First-principles data

ordered CrSe1.25S0.75 in Cm was studied in r²SCAN+rVV10, where its electron band mass equals 1.27 m_0.

Within vdW-DF-cx, AgTa in C2/m is found to have a density of states within about 0.4 eV of the Fermi energy of 0.896 states/eV per atom.

GeHg3Se4 in C2 was studied in rVV10, where its bulk modulus B equals 23 GPa.

FO3SeY in P21/m (+1.5% uniaxial strain along [100], other dimensions held) was studied in SCAN0, where its calculated band gap E_g equals 6.5 eV.

Within r²SCAN+rVV10+SOC, Pb3Te5Zn2 in R3m is found to have a calculated band gap E_g of 0.7 eV.

zinc-blende SiGe in F-43m (+1.2% uniaxial strain along [001]) was studied in DFT-LDA (remark: without LO-TO splitting), where its top zone-centre optical mode equals 410 1/cm. In the lab, Si0.5Ge0.5 (diamond-type random alloy, Fd-3m) shows a highest zone-centre phonon of 490 cm⁻¹ (film, 300 K, Raman scattering).

Within GGA-PBEsol, CuN2P in I-42d (-1.6% biaxial strain in the (110) plane) is found to have a minimum optical phonon frequency ω_min at the Γ point (imaginary modes negative) of 112.0 1/cm, a mean electronic dielectric constant ε_∞ of 6.845 and a static refractive index n(0) averaged over directions of 2.616.

Within AM05, GaNZr2 in C2/m is found to have a calculated band gap E_g of 0.0 eV.

Ag2MgSSe3Sn in Cm was studied in HSE06 hybrid DFT, where its formation energy per atom equals -0.6 eV per atom.

Within PET-MAD-S 1.6 (machine-learned potential), Y2Au2Ga in Cmmm is found to have a formation energy per atom of -0.8 eV per atom.

CsH2K4RbTe2 in I4/mmm (-4.5% uniaxial strain along [110]) was studied in HSE06 hybrid DFT, where its calculated minimum direct band gap equals 3.086 eV.

CdI2-type SiS2 in P-3m1 (+1.5% uniaxial strain along [11-20]) was studied in B3LYP, where its calculated minimum direct band gap equals 3.386 eV.

Within r²SCAN+SOC, GaGe3Ti2 in Amm2 (+2.4% biaxial strain in the (001) plane) is found to have an atomic volume of 16 Å³/atom.

Pb5S2Se2Te in R3m was studied in r2SCAN meta-GGA, where its atomic volume equals 29 Å³/atom.

Within r2SCAN meta-GGA, CaZn4Se4Te in Imm2 (+3% shear strain between [100] and [010]) is found to have a minimum optical phonon frequency ω_min at the Γ point (imaginary modes negative) of 26.20 1/cm, a mean electronic dielectric constant ε_∞ of 6.111 and a static refractive index n(0) averaged over directions of 2.472.

Within r2SCAN meta-GGA, Al6N5P in P31m (+1.2% biaxial strain in the (0001) plane) is found to have a minimum optical phonon frequency ω_min at the Γ point (imaginary modes negative) of 213.2 1/cm, an average κ_L at 300 K of 68.24 W/m·K, a phonon thermal conductivity perpendicular to the c-axis at 300 K of 64.63 W/m·K, a lattice thermal conductivity parallel to c (300 K) of 75.48 W/m·K and a direction-averaged lattice contribution to the thermal conductivity at 300 K with every element isotopically pure of 68.27 W/m·K.